DFT results

* RbSb4F13 in P1: the learned potential PET-MAD, at its own relaxed structure and not DFT's MLIP-relaxed volume 17.78 Å3/atom, MLIP formation energy (MLIP-relaxed structures) -2.537 eV/atom, MLIP energy above competing phases (MLIP-relaxed structures) 45 meV atom⁻¹ [experimental value: RbSb4F13 (I4/m): volume 16.92 Å³/atom (diffraction)]